DFT results

- ZrNb2Pt (P42/mmc): hybrid DFT (HSE06) average DOS within approximately ±0.2 eV of the Fermi level 0.481 states/eV per atom
- monoclinic KNa2N9 (C2/m, no. 12): DFT (PBEsol) average nearest-neighbor distance around K (CN = 6) 2.803 angstrom, average nearest-neighbor distance around Na (CN = 6) 2.522 angstrom
- hexagonal close-packed Pd: DFT (LDA) average DOS within approximately ±0.2 eV of the Fermi level 2.293 states/eV per atom, arithmetic mean of the Voigt and Reuss shear moduli 46.32 GPa, aggregate Young's modulus Y (VRH) 130.0 GPa, elastic stiffness c11 305.0 GPa, elastic stiffness c12 213.6 GPa, elastic stiffness c13 163.6 GPa; vs experiment: Pd (Fm-3m): Young's modulus 117 GPa (99.5% purity); Pd (fcc, Fm-3m): shear modulus 44 GPa
- antifluorite Li2Te (Fm-3m, no. 225), -1% isotropic strain within the (001) plane: hybrid DFT (HSE06) computed band gap Eg 3.1 eV
- delafossite CuInO2: HISS V/N 13 Å^3/atom; vs experiment: volume 13.60 Å³/atom (diffraction)
- anti-CdI2-type Ti2O (P-3m1, no. 164): DFT (LDA) V/N 12 Å^3/atom
- CuHf2As3 (P-4m2): DFT (PBEsol) B0 129 GPa
- NbGa3 (I4/mmm), -0.8% uniaxial strain along [001]: PET-OMat-S (machine-learned potential) lowest zone-centre optic mode frequency (negative when imaginary) 97.64 1/cm
- rhombohedral Zr3N2 (R-3m, no. 166), +1.2% strain applied along the [1-100] axis: DFT (r2SCAN) V/N 15 Å^3/atom
- monoclinic BaSrGe4As4 (P2/m, no. 10): hybrid DFT (HSE06) (remark: doubtful: the k-mesh, or the interpolation on it, may be too coarse) computed lowest direct band-gap energy E_dir 0.189 eV
- vacancy-ordered double perovskite Rb2SnCl6: RS-DDH computed lowest direct band-gap energy E_dir 5.484 eV; vs experiment: optical gap 4.42 eV (powder, diffuse reflectance)
- ScRh2Pt (P4/mmm): hybrid DFT (HSE06) (remark: without LO-TO splitting) ω_max(Γ) 243 1/cm
- orthorhombic PH2F3 (Cmcm, no. 63), at 0.5 GPa: rVV10 computed lowest direct band-gap energy E_dir 6.200 eV
- tetragonal Ti3BC3 (P4/mmm, no. 123), in the unit cell of Sc3BC3: hybrid DFT (HSE06) computed band gap Eg 0.0 eV
- Al2Ga2PAs3 (Pmm2): r2SCAN+SOC computed lowest direct band-gap energy E_dir 1.606 eV
- KNO2 (C2): GAM Debye temperature from elastic constants 202.7 K
- rhombohedral In3Ga4P6As (R3m, no. 160): MVS computed band gap Eg 1.8 eV
- rhombohedral Al2PSb (R3m, no. 160), +2.25% [0001] uniaxial strain, lateral dimensions fixed: hybrid DFT (HSE06) lowest zone-centre optic mode frequency (negative when imaginary) 49.68 1/cm
- Cu5InP (P4/mmm): DFT (PBEsol) ρ(300 K) 9 μΩ-cm
- W2AlC (P63/mmc), -2.25% biaxial strain in the (10-10) plane, other dimensions held: DFT (PBEsol) lowest zone-centre optic mode frequency (negative when imaginary) 63.65 1/cm
- orthorhombic IrCu2Al4 (Cmmm, no. 65): DFT (LDA) formation energy per atom -0.5 eV atom⁻¹
- tetragonal Cu2ZnSnSe4 (I-42m, no. 121), +1% isotropic strain within the (110) plane: DFT (PBEsol) lowest zone-centre optic mode frequency (negative when imaginary) 57.82 1/cm
- tetragonal Pd3Zn (I4/mmm, no. 139): r2SCAN-L average DOS within approximately ±0.2 eV of the Fermi level 0.805 states/eV per atom, average vF 2.718 10⁵ m/s
- Ba2N2H (C2/c): SevenNet-0 (machine-learned potential) B0 35 GPa
- trigonal AgInTe2 (P3m1, no. 156): DFT (r2SCAN) average DOS within approximately ±0.2 eV of the Fermi level 0.132 states/eV per atom
- monoclinic Mg5S3Se2 (Cm, no. 8): DFT (PBEsol) formation energy per atom -1.3 eV atom⁻¹
- tetragonal FrCs4HBr4 (I4/m, no. 87), -1.5% strain applied along the [100] axis: DFT (r2SCAN) (remark: without LO-TO splitting) ω_max(Γ) 422 1/cm
- wurtzite CdSe: PBEsol+D3(BJ) V/N 27 Å^3/atom; vs experiment: volume 28.05 Å³/atom (diffraction)
- orthorhombic NbTaRu4 (Amm2, no. 38): DFT (r2SCAN) (remark: doubtful: the cell and its end members may not have kept one structure) alloy formation enthalpy from the Cmmm parent compounds NbTa5 and NbRu5 -86.94 meV atom⁻¹
- orthorhombic Sc3Pt2Al (Immm, no. 71): hybrid DFT (HSE06) V/N 19 Å^3/atom
- monoclinic Ga4NPAs2 (Pm, no. 6): DFT (PBEsol) (remark: without LO-TO splitting) ω_max(Γ) 550 1/cm
- TaW3Mo4 (Pmmm), +1.5% biaxial strain in the (100) plane: DFT (r2SCAN) longest W–X distance (X = first-shell neighbor) 2.777 angstrom, relative change in the (100) interplanar spacing -0.961 %